We ran DFT-PBEsol on Ti2Fe in I4/mcm (on the lattice of Zr2Fe) and found that its N(E) within ~0.2 eV of E$_{F}$ is 1.476 states/eV per atom.
When Zn$_{2}$CaP$_{2}$ in P-3m1, no. 164 (-1% [0001] uniaxial strain) is calculated with HSE06@PBE, the calculated electronic band gap is 1.5 eV.
When GaAlP$_{2}$ in R3m, no. 160 is calculated with DFT-PBEsol, the directional harmonic mean hole mass ⟨1/m$_{h}$*⟩⁻¹ is 0.261 m_e, the polycrystalline shear modulus in the Voigt-Reuss-Hill approximation is 49.20 GPa, the Hill Young's modulus E$_{H}$ is 124.0 GPa, the elastic stiffness c11 is 161.0 GPa and the elastic stiffness c12 is 53.70 GPa.
When Ba2CuO2Cl in R-3m (+1.5% uniaxial strain along [0001]) is calculated with AM05, the calculated electronic band gap is 2.5 eV.
When Ba in Im-3m is calculated with DFT-PBE, the average volume per atom is 63 Å³ per atom. Experiment gives it a volume of 62.50 Å³/atom (5 K, diffraction).
We ran DFT-PBEsol on TiHf$_{2}$N$_{3}$ in P-3m1, no. 164 and found that its theoretical density is 11.51 g/cc, its mean NN distance is 2.193 angstrom, its a-axis length is 3.130 angstrom, its c-axis lattice parameter is 7.599 angstrom and its average distance from the Ti site to its 6 nearest neighbors is 2.164 angstrom.
When zinc-blende AlP in F-43m is calculated with DFT-PBE, the directional harmonic mean hole mass ⟨1/m$_{h}$*⟩⁻¹ is 0.341 m_e.
We ran DFT-PBE on Na$_{4}$Br$_{3}$F in Pm-3m, no. 221 (remark: doubtful: the cell and its end members may not have kept one structure) and found that its formation energy referenced to the Fm-3m phases of NaF and NaBr is 117.7 meV per atom.
We ran DFT-PBEsol on Cu3ScGa2O6 in C2/m (remark: doubtful) and found that its directional harmonic mean hole mass ⟨1/m$_{h}$*⟩⁻¹ is 3.999 m_e.
When Hf2Ge in I4/mcm (at 9 GPa) is calculated with SevenNet-0 (machine-learned potential), the average volume per atom is 18 Å³ per atom.
We ran HSE06@PBE on aluminum nitride (+3% [1-100] uniaxial strain, lateral dimensions fixed) and found that its calculated electronic band gap is 5.2 eV. Experiment gives unstrained AlN (wurtzite, P63mc) a band gap of 6.2 eV (300 K, direct).
When rutile tin dioxide (12 GPa) is calculated with HSE06@PBE, the calculated electronic band gap is 3.4 eV. Measurements on SnO2 (rutile, P42/mnm) at ambient pressure find a band gap of 3.62 eV (298 K).
We ran DFT-PBE on Ru2GeHf in P4/mmm and found that its Fermi velocity averaged over the Fermi surface is 2.770 10⁵ m/s, its direction-averaged ω$_{p}$ is 3.146 eV, its free-carrier plasma energy in the ab plane is 3.644 eV, its ħω_p,c is 1.768 eV, its direction-averaged ρλ is 29.09 10⁻¹⁶ Ω m² and its in-plane ρλ product is 22.30 10⁻¹⁶ Ω m².
We ran PET-OMAD-S (machine-learned potential) on Sc$_{4}$SeN$_{3}$ in Pm-3m, no. 221 (remark: doubtful: the cell and its end members may not have kept one structure) and found that its formation energy referenced to the Fm-3m phases of ScSe and ScN is 437.6 meV per atom.
We ran AM05 on hexagonal diamond Si in P63/mmc and found that its calculated electronic band gap is 0.4 eV. Measurements on it find a band gap of 1.2 eV (4-layer polytype, optical transmission).
We ran DFT-PBEsol on GaInN$_{2}$ in R3m, no. 160 (+1.5% [0001] uniaxial strain) and found that its average strain perpendicular to the loading direction is -0.348 %.